Simulation summary

As measured, Bi2Te3 (R-3m) has a shear modulus of 18 GPa (polycrystal, 300 K, resonant ultrasound), a Young's modulus of 32.4 GPa (single crystal, bulk, nanoindentation), a C11 of 68.5 GPa (280 K, ultrasound), a C12 of 21.8 GPa (280 K, ultrasound) and a C13 of 27.04 GPa (single crystal, 300 K, sound velocity). At the PBE level, α-dibismuth tritelluride shows an isotropic shear modulus of 10.5 GPa, an isotropic Young's modulus of 25.2 GPa, an isotropic Poisson's ratio of 0.203, an elastic constant C11 of 54.2 GPa, an elastic constant C12 of 13.7 GPa and an elastic constant C13 of 6.9 GPa. According to PBE+D3, tetragonal sodium tetrahydridoborate (space group P4₂/nmc, tetragonal) has an isotropic shear modulus of 13.0 GPa, an isotropic Young's modulus of 33.0 GPa and an isotropic Poisson's ratio of 0.265. Experimentally, PbTe (Fm-3m) has a shear modulus of 21.1 GPa (300 K, ultrasonic pulse-echo), a Young's modulus of 54.1 GPa (300 K, from measured sound speeds, ultrasonic pulse-echo), a Poisson's ratio of 0.28 (300 K, from measured sound speeds, ultrasonic pulse-echo), a C11 of 107.2 GPa (302 K, ultrasonic pulse-echo) and a C12 of 7.7 GPa (300 K). At the rVV10 level, rocksalt lead monotelluride (space group Fm3̄m, cubic) shows an isotropic shear modulus of 23.8 GPa, an isotropic Young's modulus of 59.8 GPa, an isotropic Poisson's ratio of 0.256, an elastic constant C11 of 109 GPa, an elastic constant C12 of 7.0 GPa and an elastic constant C13 of 7.0 GPa. According to r2SCAN+rVV10, wolframite-type magnesium wolframate (space group P2/c, monoclinic) has an isotropic shear modulus of 70.6 GPa, an isotropic Young's modulus of 184 GPa, an isotropic Poisson's ratio of 0.302, an elastic constant C11 of 237 GPa, an elastic constant C12 of 108 GPa and an elastic constant C13 of 108 GPa. As measured, LiI (Fm-3m) has a shear modulus of 10.89 GPa (NaCl structure, polycrystal, 298 K, Voigt-Reuss-Hill average of single-crystal constants, from single-crystal elastic constants), a Young's modulus of 27.45 GPa (NaCl structure, polycrystal, 298 K, Voigt-Reuss-Hill average of single-crystal constants, from single-crystal elastic constants), a Poisson's ratio of 0.264 (single crystal, 300 K), a C11 of 28.5 GPa (rock salt, single crystal) and a C12 of 14 GPa (rock salt, single crystal). At the vdW-DF2 level, cubic lithium iodide shows an isotropic shear modulus of 10.5 GPa, an isotropic Young's modulus of 26.6 GPa, an isotropic Poisson's ratio of 0.270, an elastic constant C11 of 28.0 GPa, an elastic constant C12 of 14.9 GPa and an elastic constant C13 of 14.9 GPa. As measured, Bi12GeO20 (I23) has a shear modulus of 32 GPa, a Young's modulus of 82 GPa, a Poisson's ratio of 0.28, a C11 of 128.48 GPa (single crystal) and a C12 of 30.5 GPa (single crystal, 300 K). According to r2SCAN, sillenite Bi₁₂GeO₂₀ has an isotropic shear modulus of 33.1 GPa, an isotropic Young's modulus of 84.3 GPa, an isotropic Poisson's ratio of 0.274, an elastic constant C11 of 128 GPa, an elastic constant C12 of 29.4 GPa and an elastic constant C13 of 29.4 GPa. In the lab, Ni3Si (Pm-3m) shows a Young's modulus of 139.3 GPa. At the r2SCAN level, trinickel silicide (space group Pm3̄m, cubic) shows an isotropic shear modulus of 117 GPa, an isotropic Young's modulus of 303 GPa, an isotropic Poisson's ratio of 0.291, an elastic constant C11 of 349 GPa, an elastic constant C12 of 187 GPa and an elastic constant C13 of 187 GPa. At the BLYP level, PbAlO(BO₃) (space group Pnma, orthorhombic) shows an isotropic shear modulus of 40.4 GPa, an isotropic Young's modulus of 100 GPa, an isotropic Poisson's ratio of 0.244, an elastic constant C11 of 63.3 GPa, an elastic constant C12 of 27.6 GPa and an elastic constant C13 of 63.1 GPa.